AM05 predicts that diniobium carbide (#164) has a density of states within about 0.4 eV of the Fermi level of 0.508 states/eV per atom.

SCAN predicts that a neutral aluminum antisite on the gallium site (Al_Ga) (site 3 of 6) in gallium aluminum arsenide Ga3AlAs4 (#156) (supercell size: 48 atoms) has a computed widest gap near the Fermi level of 0.910 eV and a computed gap between filled and empty levels of 0.910 eV. Measurements on Ga0.75Al0.25As (alloy, F-43m) find a band gap of 1.81 eV (film, 300 K, direct, reflectivity).

DFT-LDA predicts that Cd3 S1 Te2 (#156) has a computed gap between filled and empty levels of 0.037 eV.

r2SCAN meta-GGA predicts that a neutral missing scandium atom (V_Sc) in scandium rhodium silicide ScRh2Si (#139) (supercell size: 32 atoms) has a mean outward shift of the defect site's first shell of neighbours of -0.089 Å and a largest shift of a host atom of 0.092 Å.

HSE06 hybrid DFT gives intermetallic FePt4(100) (#87) (9.2 Å thin film) a density of states within about 0.2 eV of the Fermi level of 0.574 states/eV per atom, a spin polarisation near the Fermi level of -35.54 % and a largest spin moment on one atom of 3.805 μB.

DFT (PBEsol) gives the (11-20) surface plane of barium zirconium palladium antimonide BaZrPd2Sb2 (#164) (9.1 Å thin film) a work function of 3.64 eV.

r2SCAN+SOC gives C40 tantalum disilicide(11-20) (7.9 Å thin film) a work function of 4.31 eV. Experiment gives TaSi2 (P6222) a work function of 4.71 eV (298 K).

r2SCAN meta-GGA predicts that a tellurium atom occupying a sulfur lattice site (Te_S) (6-fold site) in barium magnesium sulfide BaMg2S3 (#71) (1 out of 27) has a substitution energy of 1.45 eV.

DFT-LDA gives the (10-10) surface of Ca2Mg3Zn (P63/mmc) (15.9 Å film) a density of states within about 0.2 eV of the Fermi level of 0.661 states/eV per atom.

DFT-LDA gives a neutral missing arsenic atom (V_As) (next to 1 B) in As5 B2 Ga3 (#44) (50-atom cell, μi = μi(pure element)) (remark: doubtful: it includes the strain energy of another functional's geometry) a formation energy of 2.82 eV.

r2SCAN meta-GGA gives a neutral Ga-on-Cu antisite in Cu2Ga2SeTe3 (C2) (32-atom cell, from the pure elements) (remark: doubtful) a formation energy of 1.70 eV.

r2SCAN meta-GGA predicts that the nickel copper germanide Ni2CuGe4 (#166) has a lattice constant a of 3.828 Å, a lattice constant c of 24.41 Å, a density of 7.578 g/cm³, a mean distance to the nearest neighbour of 2.404 Å and a shortest distance between two atoms of 2.370 Å.

r2SCAN meta-GGA predicts that cobalt phosphoselenide (#61) has a volume of 14.7 Å³ per atom.

DFT (PBEsol) predicts that the (10-10) surface plane of rhodium aluminum germanide RhAl6Ge2 (#189) (11.6 Å thin film) has a surface energy of 0.92 J/m².

DFT (PBEsol) predicts that the cesium ruthenium oxide Cs4RuO4 (#87) (remark: not the ground state) has a largest spin moment on one atom of 1.048 μB.

DFT-LDA gives intermetallic Ti4CoAl3 (#8) a computed band gap of 0.00 eV.

rVV10 gives BaSbSe2F (P21/c) a volume of 27.7 Å³ per atom. Experimentally, BaSbSe2F (P-1) has a volume of 26.88 Å³/atom (293 K, diffraction).

r2SCAN meta-GGA predicts that B1 In1 N2 (#122) (remark: doubtful) has a hole mass (harmonic mean over directions) of 0.485 m_e.

PBEsol+U predicts that an iron atom occupying a manganese lattice site (Fe_Mn) in cobalt manganese oxide CoMnO3 (#148) (1 out of 8) has a net spin moment of the cell of 1 μB and a largest spin moment on one atom of 3.997 μB.

PBEsol+DMFT gives double perovskite Sc2MnNiO6 (remark: not the ground state) a largest lasting moment of a d shell in the paramagnet of 2.945 μB and a largest instantaneous moment of a d shell of 3.132 μB.

r2SCAN+SOC gives a neutral S vacancy (site 7 of 8) in Hf2TaSnS8 (P3m1) (48-atom cell, from the pure elements) (remark: doubtful: it includes the strain energy of another functional's geometry) a formation energy of 4.29 eV.

DD-r2SCANH predicts that As1 Be1 Ge1 P1 (#24) has a computed widest gap near the Fermi level of 1.459 eV and a computed gap between filled and empty levels of 1.459 eV.

DFT (PBEsol) predicts that a neutral Ti vacancy in TiFe2Ir (F-43m) (32-atom cell) has a mean outward shift of the defect site's first shell of neighbours of -0.067 Å and a largest shift of a host atom of 0.084 Å.

PBEsol+DMFT predicts that Cr5Al8 (R3m) has a largest lasting moment of a d shell in the paramagnet of 1.008 μB and a largest instantaneous moment of a d shell of 2.248 μB.